Calculated properties

When rock-salt KBr (Fm-3m) is calculated with SevenNet-0 (machine-learned potential), the B$_{0}$ is 7 GPa. In experiments on it, the bulk modulus is 14.7 GPa (ultrasonic).

When WSSe (P-6m2) (+2% biaxial strain in the (0001) plane) is calculated with DFT-r2SCAN, the harmonic average of the effective mass of holes over crystal directions is 0.615 m0.

When silver chromium selenide (AgCrSe$_{2}$) (R3m) (collinear AFM, moments changing sign from one (0001) plane to the next) is calculated with DFT-PBEsol, the maximum local spin moment is 2.915 μ_B and the ΔE vs. ferromagnetic start is -1.53 meV per Cr atom. Experimentally, AgCrSe2 (layered R3m, ordered Ag) has an ordered moment of 2.58 μB (for Cr, 1.5 K, neutron powder diffraction).

We ran DFT-r2SCAN on β-Si3N4 (P63/m) (at 1.5 GPa) (remark: doubtful: it includes the strain energy of another functional's geometry) and found that its relative enthalpy ΔH vs. the P31c polymorph is -3.710 meV/atom.

When double perovskite Ca$_{2}$TiSiO$_{6}$ ((001) biaxial strain, ε$_{∥}$ = +4.5%, ε$_{⊥}$ = 0) is calculated with DFT-r2SCAN, the average nearest-neighbor distance ⟨d$_{NN}$⟩ is 2.004 Å, the shortest O nearest-neighbour distance is 1.771 Å and the longest O bond length in the first coordination shell is 2.017 Å.

When WMo (Cmmm) (-1.5% biaxial strain in the (001) plane) is calculated with PET-OMat-S (machine-learned potential), the elastic strain energy is 10.83 meV/atom and the average in-plane stress (σ$_{xx}$ + σ$_{yy}$)/2 (tensile > 0) is -7.484 GPa.

We ran DFT-r2SCAN on lead tin chloride (PbSnCl$_{6}$) (Pmma) (remark: doubtful: it includes the strain energy of another functional's geometry) and found that its ΔE$_{f}$ is -0.91 eV atom⁻¹.

When SbTiNbO6 (P-1) (+1% biaxial strain in the (001) plane) is calculated with PBEsol0, the calculated electronic band gap is 4.02 eV.

We ran revPBE on an atomically thin sheet of ordered GaSe$_{0.5}$S$_{0.5}$ (under an in-plane biaxial strain of -2%) (remark: doubtful) and found that its ionization potential (IP) is 6.04 eV.

When Ga$_{2}$AlP$_{2}$As (P3m1) is calculated with DFT-PBE (remark: doubtful), the static ε$_{r}$ is 12.8.

We ran DFT (LDA) on BaSiN2 (R3m) (remark: doubtful: it includes the strain energy of another functional's geometry) and found that its ΔE$_{f}$ is -0.56 eV atom⁻¹.

When gallium aluminum nitride (Ga$_{2}$AlN$_{3}$) (C2/m) is calculated with HSEsol, the calculated E$_{g}$^dir is 2.158 eV. In experiments on Ga2AlN3 (alloy, P63mc), the band gap is 4.09 eV (film, photoluminescence peak).

We ran PBE+U on manganese cobalt oxide (Mn$_{7}$CoO$_{12}$) (R$\bar{3}$) and found that its cell volume per atom is 10.4 Å³ per atom.

We ran MACE-MPA-0 (machine-learned potential) on SrCaCo2O5 (Pmmm) (-2.4% biaxial strain in the (001) plane, other dimensions held) and found that its elastic strain energy is 12.30 meV/atom and its average in-plane stress (σ$_{xx}$ + σ$_{yy}$)/2 (tensile > 0) is -6.968 GPa.

When KLaHf2O6 (P4/mmm) is calculated with DFT-r2SCAN (remark: doubtful), the effective mass of electrons is 0.62 m0.

When In3AlSb4 (P3m1) is calculated with MACE-MPA-0+D3(BJ) (machine-learned potential), the ΔE$_{f}$ is -0.04 eV atom⁻¹.

We ran DFT-r2SCAN on δ-HfN and found that its second-order elastic constant C$_{44}$ is 130.8 GPa, its isotropic Poisson ratio (VRH) is 0.255, its polycrystalline P-wave velocity is 6.113 km/s, its transverse elastic wave velocity in the polycrystal is 3.505 km/s and its Debye temperature from elastic wave velocities is 513.9 K. As measured, HfN (Fm-3m) has a C44 of 150 GPa (295 K, neutron scattering), a Poisson's ratio of 0.25 (cubic) and a Debye temperature of 291 K (NaCl type, 298 K, diffraction, X-ray Debye-Waller factors).

When GePtF$_{6}$ (R$\bar{3}$m) is calculated with DFT-PBEsol, the mass density is 4.789 g/cm3, the average nearest-neighbor distance ⟨d$_{NN}$⟩ is 1.995 Å and the c-axis lattice parameter is 6.079 Å.

We ran DFT-PBE on ZrSSe (I212121) and found that its ΔE$_{f}$ is -1.15 eV atom⁻¹.

We ran SevenNet-l3i5 (machine-learned potential) on trigonal TaTi₂MoCN₃ (P3m1) and found that its cell volume per atom is 10.5 Å³ per atom.

When manganese cadmium zinc oxide (MnCd$_{2}$Zn$_{3}$O$_{6}$) (P3m1) is calculated with PET-OMat-S (machine-learned potential), the second-order elastic constant C$_{44}$ is 27.08 GPa, the isotropic Poisson ratio (VRH) is 0.366, the polycrystalline P-wave velocity is 5.150 km/s, the transverse elastic wave velocity in the polycrystal is 2.365 km/s and the Debye temperature from elastic wave velocities is 327.8 K.

When TiSi4C5 (R3m) is calculated with DFT-PBE, the cell volume per atom is 11.0 Å³ per atom.

When c-Zr$_{3}$N$_{4}$ (I$\bar{4}$3d) is calculated with DFT-PBE, the wavenumber of the lowest-lying optical phonon at the Brillouin zone centre (negative if imaginary) is 127.3 1/cm.

When ordered In$_{0.5}$Ga$_{1.5}$NAs (Pm) (+1% strain along the [010] axis, no transverse cell relaxation) is calculated with DFT-PBE, the calculated electronic band gap is 0.00 eV.